Computed values

Compound & Symmetry & Case & Functional & Remark & Result & experiment \\
\hline
MoZr$_{3}$Si$_{2}$ & Fmm2 & - & GGA-PBEsol & - & DOS within ~0.2 eV of E$_{F}$ 0.626 states/eV per atom; Hill shear modulus 102.7 GPa; E$_{VRH}$ 252.8 GPa; Drude ħω_p (rms average over x, y and z) 3.454 eV; ρ × λ (directional average) 15.54 10⁻¹⁶ Ω m²; ν$_{H}$ 0.231 & - \\
K3Lu3Se4S2 & C2/m & - & GGA-PBEsol & - & relative permittivity ε$_{r}$ (electronic contribution, averaged over directions) 5.509; zero-frequency electronic refractive index (directional average) 2.347 & - \\
YCaNO & P4/mmm & - & GGA-PBEsol & - & calculated E$_{g}$ (direct) 0.610 eV & - \\
Sr2CoZnO2Se2 & P3m1 & - & PBEsol+SOC & not the ground state & largest atomic spin magnetic moment 2.307 μ_B; largest single-atom μ$_{orb}$ (magnitude) 0.160 μ_B & - \\
ZnCu2Cl4 & I-42m & at 16 GPa & GGA-PBEsol & - & mean atomic volume 16.0 Å3/atom & - \\
ordered K$_{0.5}$Na$_{0.5}$AlSi & P4mm & - & HSE & - & calculated E$_{gap}$ 0.00 eV & - \\
orthorhombic LaGaO3 & Pnma & +1.2% shear strain between [100] and [010] & BEEF-vdW & - & calculated E$_{gap}$ 3.28 eV & unstrained LaGaO3 (Pnma): band gap 4.4 eV \\
NaLuSSe & R$\bar{3}$m & - & r²SCAN & - & lowest zone-centre optic mode frequency (negative when imaginary) 61.16 cm-1; relative permittivity ε$_{r}$ (electronic contribution, averaged over directions) 5.325; zero-frequency electronic refractive index (directional average) 2.308; birefringence Δn (n$_{e}$ − n$_{o}$) -0.098 & - \\
BeZn3Te4 & P-43m & +3% biaxial strain in the (001) plane, other dimensions held & BLYP+D3(BJ)-ATM & without LO-TO splitting & maximum zone-center phonon frequency (no LO-TO splitting) 390 cm-1 & - \\
LuNbO4 & Cmc21 & - & rMS-RPBEl & - & mean atomic volume 13.5 Å3/atom & - \\
PtTiBa$_{2}$O$_{6}$ & Fm$\bar{3}$m & - & HSE & - & calculated E$_{g}$ (direct) 2.486 eV & - \\
Ru$_{3}$WTi$_{4}$ & I4/mmm & - & GGA-PBEsol & - & formation enthalpy -0.53 eV atom⁻¹ & - \\